DFT results

When monoclinic Cu6Sn5 is calculated with r2SCANh, the bulk modulus B_0 is 95 GPa. Experiment gives Cu6Sn5 (C2/c) a bulk modulus of 84.4 GPa (ultrasonic pulse-echo). When zinc-blende copper(I) chloride (F-43m) is calculated with MS2, the bulk modulus B_0 is 54 GPa. As measured, it has a bulk modulus of 38.1 GPa (powder, high-pressure neutron diffraction). We ran vdW-DF2 on wolframite InTaO4 (P2/c) and found that its bulk modulus B_0 is 155 GPa. When InTaO4 (P2/c) is measured, the bulk modulus is 179 GPa (wolframite). When Cr2GeC MAX phase (P63/mmc) is calculated with B3LYP, the bulk modulus B_0 is 134 GPa. Experiment gives it a bulk modulus of 182 GPa (MAX phase). We ran BLYP on fluorite cadmium fluoride and found that its bulk modulus B_0 is 89 GPa. As measured, it has a bulk modulus of 105.4 GPa (adiabatic). We ran optB88-vdW on Fe3Al (Fm-3m) and found that its bulk modulus B_0 is 179 GPa. Experimentally, it has a bulk modulus of 144 GPa (single crystal, single-crystal elastic constants). When zinc-blende indium antimonide is calculated with revPBE+D3, the bulk modulus B_0 is 43 GPa. In experiments on InSb (F-43m), the bulk modulus is 48.3 GPa (zincblende). We ran PBEsol, Reuss's bound at 300 K, on the crystal relaxed again in that on hexagonal lanthanum oxide (P-3m1) and found that its bulk modulus B_0 is 112 GPa. In experiments on La2O3 (P-3m1), the bulk modulus is 113 GPa (powder, high-pressure equation of state).